Computed values

GaN, layered hexagonal, buckling suppressed by constraint, B dopant on 20.8% of cation sites (fully relaxed, single Ga38B10N48 SQS) was studied in DFT-LDA (remark: not checked against measurements), where its cell length a equals 3.058 Å and its unit-cell edge c equals 5.263 Å.
zinc blende GaN with Ca on 16.7% of the cation sites and Zr on 16.7% of the cation sites (stress-free, one quasi-random Ga32Ca8Zr8N48 cell) was studied in r²SCAN (remark: not checked against measurements), where its cell length a equals 4.703 Å.
wurtzite-type AlN with magnesium substituted on 16.7% and zirconium on 16.7% of the cation sites ((0001) thin film under +1% biaxial strain, one quasirandom Al32Mg8Zr8N48 supercell) was studied in r²SCAN (remark: not checked against measurements), where its cell length a equals 3.279 Å and its unit-cell edge c equals 4.998 Å.
Within GGA-PBEsol, polar orthorhombic ZrO2 (space group 29) with cation-site Ga at 6.25% and compensating O vacancies on 1.56% of the O sublattice ((111) thin film under -1% biaxial strain, one quasirandom Zr30Ga2O63 supercell) (remark: not checked against measurements; the polar phase is strongly distorted) is found to have a cell length a of 5.238 Å, a b-axis length of 5.034 Å and a unit-cell edge c of 5.060 Å.
In experiments on TiRh3 (Pm-3m), a = 3.815 Å (77.5 to 80 at% Rh, annealed 600 to 1630 C). Within RPBE, TiRh3 in No. 221 is found to have a cell length a of 3.8737 Å.
Experimentally, BaPdSi (P213) has a = 6.662 Å. Within r²SCAN, BaPdSi in No. 198 is found to have a cell length a of 6.703 Å.
Within r²SCAN, a random zinc-blende Cd0.25Zn0.75Te alloy is found to have a unit cell parameter a of 6.224 Å, a mean nearest-neighbour Cd-Te distance of 2.813 Å and a mean nearest-neighbour Te-Zn distance of 2.658 Å.
Within r²SCAN+rVV10, layered hexagonal (held flat) GaN with compensating vacancies on 2.08% of the cation sites and compensating vacancies on 2.08% of the N sites (stress-free, Ga47N47 cell) is found to have a cell length a of 3.310 Å and a unit-cell edge c of 4.682 Å.
Within HSE, wurtzite GaN with Mg on 4.17% of the cation sites and Ta on 2.08% of the cation sites (stress-free, one quasi-random Ga45Mg2TaN48 cell) (remark: not checked against measurements) is found to have a cell length a of 3.199 Å and a unit-cell edge c of 5.187 Å.
anatase-structured TiO2 (C2/m phase under +2% (101) epitaxial strain, crystallographic axes of ideal anatase) was studied in GGA-PBEsol (remark: not checked against measurements), where its a-axis length equals 3.719 Å, its cell length b equals 3.845 Å, its cell parameter along the c axis equals 9.701 Å, its volume per f.u. equals 34.67 Å^3 and its maximum deviation of the cell angles from 90° equals 1.4 deg.
Within GGA-PBEsol, Pca2₁ HfO2 with Sc on 6.25% and Ta on 6.25% of the cation sites (fully relaxed, single Hf28Sc2Ta2O64 SQS) (remark: not checked against measurements) is found to have a cell length a of 5.220 Å, a b-axis length of 5.005 Å and a unit-cell edge c of 5.033 Å.
wurtzite-type GaN with beryllium substituted on 8.33% and zirconium on 8.33% of the cation sites (fully relaxed, single Ga40Be4Zr4N48 SQS) was studied in HSE (remark: not checked against measurements), where its cell length a equals 3.196 Å and its unit-cell edge c equals 5.150 Å.
rock salt Al0.75Sc0.25N with Ga on 50% of the cation sites (stress-free, one quasi-random Ga24Sc12Al12N48 cell) was studied in r²SCAN+rVV10, where its cell length a equals 4.251 Å.
When Ta5Si3 (I4/mcm) is measured, a = 9.82 Å (T1, tetragonal). Within r²SCAN, alpha-Ta5Si3 in No. 140 is found to have a cell length a of 6.526 Å and a unit-cell edge length c of 11.856 Å.
Within GGA-PBEsol, cadmium-doped wurtzite ZnO (25% of cation sites) ((0001) thin film under -1% biaxial strain, one quasirandom Zn36Cd12O48 supercell) (remark: not checked against measurements) is found to have a cell length a of 3.287 Å and a unit-cell edge c of 5.385 Å.
Within DFT-LDA, wurtzite ZnO with Li on 4.17% of the cation sites and Y on 4.17% of the cation sites (stress-free, one quasi-random Zn44Li2Y2O48 cell) (remark: not checked against measurements) is found to have a cell length a of 3.209 Å and a unit-cell edge c of 5.143 Å.
Within r²SCAN+rVV10, Si-doped rocksalt GaN with Si on 6.25% of cation sites and charge-compensating cation vacancies on 2.08% (fully relaxed, single Ga44Si3N48 SQS) (remark: not checked against measurements) is found to have a cell length a of 4.192 Å.
polar orthorhombic (Pca21) HfO2 with Nd on 12.5% of the cation sites and compensating vacancies on 3.12% of the O sites (stress-free, one quasi-random Hf28Nd4O62 cell) was studied in GGA-PBEsol (remark: not checked against measurements; the polar phase is strongly distorted), where its cell length a equals 5.222 Å, its b-axis length equals 5.090 Å and its unit-cell edge c equals 5.137 Å.
Within r²SCAN, (Zn, Ti)-codoped GaN in the rocksalt structure (12.5% and 12.5% of cation sites, respectively) (fully relaxed, single Ga36Zn6Ti6N48 SQS) (remark: not checked against measurements) is found to have a cell length a of 4.242 Å.
As measured, SrPt3Al2 (P6/mmm) has a = 5.663, c = 3.894 Å (293 K, diffraction). SrPt3Al2 in No. 191 was studied in GGA-PBEsol (remark: the lattice has imaginary phonons at 295 K in one or more functionals), where its cell length a equals 5.6411 Å and its unit-cell edge length c equals 3.9106 Å.
dysprosium-doped wurtzite GaN (33.3% of cation sites) (fully relaxed, single Ga32Dy16N48 SQS) was studied in r²SCAN+rVV10 (remark: not checked against measurements), where its cell length a equals 3.394 Å and its unit-cell edge c equals 5.316 Å.
CdZrO3 perovskite (R3c, stress-free, axes apc ≤ bpc ≤ cpc) was studied in GGA-PBEsol, where its a-axis length equals 4.008 Å, its cell length b equals 4.008 Å, its cell parameter along the c axis equals 4.008 Å and its volume per f.u. equals 64.20 Å^3.
Measurements on NiBi (P63/mmc) find a = 4.07, c = 5.34 Å (NiAs type, 55 at% Ni). Within r²SCAN, NiAs-type NiBi in No. 194 is found to have a cell length a of 4.117 Å and a unit-cell edge length c of 5.241 Å.
Within r²SCAN+rVV10, rock salt Al0.75Sc0.25N with Ga on 8.33% of the cation sites (stress-free, one quasi-random Al32Sc12Ga4N48 cell) is found to have a cell length a of 4.184 Å.
In experiments on ZrP (P63/mmc), a = 3.677, c = 12.52 Å (β, hexagonal TiP type, X-ray powder diffraction). hexagonal ZrP in P63/mmc was studied in r²SCAN, where its cell length a equals 3.710 Å and its unit-cell edge length c equals 12.562 Å.
In experiments on RhSi (P213), a = 4.674 Å (FeSi type). Within GGA-PBEsol, B20 RhSi in P213 is found to have a cell length a of 4.673 Å.
Within r²SCAN+rVV10, perovskite SrTiO3 with 1 Sr replaced by La and 1 O by N in a supercell of 4 formula units (lowest-energy config. found, stress = 0, SG P1, pseudocubic a ≤ b ≤ c) (remark: not checked against measurements) is found to have an a-axis length of 3.882 Å, a cell length b of 3.887 Å, a cell parameter along the c axis of 3.953 Å, a volume per f.u. of 59.64 Å^3, an average M–X–M angle between connected octahedra of 167.6 deg and a maximum deviation of the cell angles from 90° of 0.2 deg.
the polar Pca2₁ phase of HfO2 with 12.5 cat.% Ta and N on 6.25% of anion sites (fully relaxed, single Hf28Ta4O60N4 SQS) was studied in DFT-LDA (remark: not checked against measurements), where its cell length a equals 5.171 Å, its b-axis length equals 4.959 Å and its unit-cell edge c equals 4.992 Å.
Ruddlesden-Popper Sr2TiO4 with 1 La for Sr and 1 Na for Sr in 4 formula units (lowest arrangement found, stress-free, space group Cm, the ideal Ruddlesden-Popper cell's axes a ≤ b) was studied in r²SCAN+rVV10 (remark: not checked against measurements), where its a-axis length equals 3.859 Å, its cell length b equals 3.860 Å, its cell parameter along the c axis equals 12.540 Å, its volume per f.u. equals 93.41 Å^3 and its average M–X–M angle between connected octahedra equals 174.0 deg.
Within r²SCAN+rVV10, zinc blende AlN with Gd on 41.7% of the cation sites (stress-free, one quasi-random Al28Gd20N48 cell) (remark: not checked against measurements) is found to have a cell length a of 4.738 Å.
Ga/W co-substituted anatase TiO2 with 2 Ga and 1 W on the Ti sublattice per 16 f.u. (most stable of the configurations tested, unstressed P-4m2 structure, axes as in ideal anatase with a ≤ b) was studied in DFT-LDA (remark: not checked against measurements), where its a-axis length equals 3.739 Å, its cell length b equals 3.739 Å, its cell parameter along the c axis equals 9.556 Å and its volume per f.u. equals 33.40 Å^3.
wurtzite-type AlN with lithium substituted on 2.08% and titanium on 4.17% of the cation sites (fully relaxed, single Al45Ti2LiN48 SQS) was studied in GGA-PBEsol (remark: not checked against measurements), where its cell length a equals 3.126 Å and its unit-cell edge c equals 4.978 Å.